## HfSiO4 (Cmmm), at 5 GPa
DFT-PBEsol results
atomic volume: 9.9 Å3/atom
expt.: HfSiO4 (I41/amd) at ambient pressure: volume = 10.73 Å³/atom (diffraction)

## cubic Sn₂Ag (Fm-3m)
DFT (LDA) results
atomic volume: 24.2 Å3/atom

## tetragonal CdTeMoO₆ (P-42₁m), +2.4% equibiaxial strain in (001)
PET-OMat-S+D3(BJ) (machine-learned potential) results
atomic volume: 14.7 Å3/atom
expt.: unstrained CdTeMoO6 (P-421m): volume = 14.07 Å³/atom (293 K, diffraction)

## Sn2ZrTiO6 (Amm2)
DFT-PBE results
atomic volume: 14.6 Å3/atom

## cubic CuCo (Pm-3m)
PET-OMat-S (machine-learned potential) results
atomic volume: 11.3 Å3/atom

## orthorhombic NiPtCoAl (Pmmm)
DFT-PBEsol results
atomic volume: 12.2 Å3/atom

## cubic TiZrBa₂O₆ (Fm-3m), at p = 5 GPa
rigid-ion Morse (force field) results
atomic volume: 13.3 Å3/atom

## wurtzite BAs (P63mc)
DFT-r2SCAN results
atomic volume: 13.7 Å3/atom
expt.: BAs (F-43m): volume = 13.63 Å³/atom (diffraction)

## rhombohedral Zn₂SeTe (R3m), +1% [0001] uniaxial strain
SevenNet-0 (machine-learned potential) results
atomic volume: 26.7 Å3/atom

## monoclinic Cr₂Cd₃Si₄O₁₄ (C2)
PBE+U results
atomic volume: 11.9 Å3/atom

## orthorhombic Pb₂Cs₂ClBr₅ (Fmm2), -0.8% equibiaxial strain in (010)
SevenNet-l3i5 (machine-learned potential) results
atomic volume: 40.6 Å3/atom

## 6H-cadmium iodide (P-3m1), -3% equibiaxial strain in (0001)
PET-OMAD-S+D3(BJ) (machine-learned potential) results
atomic volume: 31.2 Å3/atom
expt.: unstrained CdI2 (P3m1): volume = 35.47 Å³/atom (diffraction)

## monoclinic NiPt₅Co₂Si₈ (Cm), +2% [100] uniaxial strain
MACE-MPA-0 (machine-learned potential) results
atomic volume: 14.1 Å3/atom

## orthorhombic MnNbZr (Imma)
DFT-PBE results
atomic volume: 17.3 Å3/atom

## hexagonal GeSi₄C₇ (P-6)
DFT (LDA) results
atomic volume: 13.0 Å3/atom

## trigonal GaIn₃Se₂S₂ (P3m1), -3% equibiaxial strain in (0001)
PET-OMat-S+D3(BJ) (machine-learned potential) results
atomic volume: 25.6 Å3/atom